Simulation summary

formula	space group	system	method	remark	result	experiment
CdZnS2	Pmn21	(110) surface, 3.4 Å film	DFT-PBEsol	-	specific surface energy 0.32 J m⁻²	-
Pd2 Sc2 Sn1(100) slab	P4/mbm, No. 127	3.7 Å thick layer	DFT-r2SCAN	-	mean NN distance 2.729 angstrom; film thickness measured between the outermost atomic centers 2.507 angstrom; smallest interatomic separation 2.649 angstrom	-
Fe2 Ni3 Pt4(110) slab	C2/m, No. 12	10.2 Å thick layer	DFT-r2SCAN	-	mean NN distance 2.515 angstrom; film thickness measured between the outermost atomic centers 8.912 angstrom; smallest interatomic separation 2.436 angstrom	-
MgScRh4	F-43m	neutral Sc vacancy, 24-atom cell, from the pure elements	PET-MAD-S 1.6 (machine-learned potential)	-	formation energy 4.59 eV	-
LaNiO3	C2/c	(010) surface, 10.9 Å film	HISS	-	calculated band-gap energy 0.00 eV	bulk LaNiO3 (R-3c): band gap 0 eV (a metal, no gap)
RhPt2Ni2Al5	-	(110) film, about 8 Å thick (on the ordered crystal's own axes)	DFT-PBEsol	-	density of states N(E) averaged over approximately EF ± 0.2 eV 0.416 states/eV per atom	-
Hf2 N4 V1 Zr1	R3m, No. 160	Ti replacing Hf (site 2 of 2), substitution level 1/8	DFT-PBEsol	doubtful: the cells may differ in a second way, such as a distortion that only some of them made, so their differences needn't come from the stated change	density of states N(E) averaged over approximately EF ± 0.4 eV 0.384 states/eV per atom	-
N5 Ta4	I4/m, No. 87	-	DFT-r2SCAN	-	volume per atom 11.2 A^3/atom	-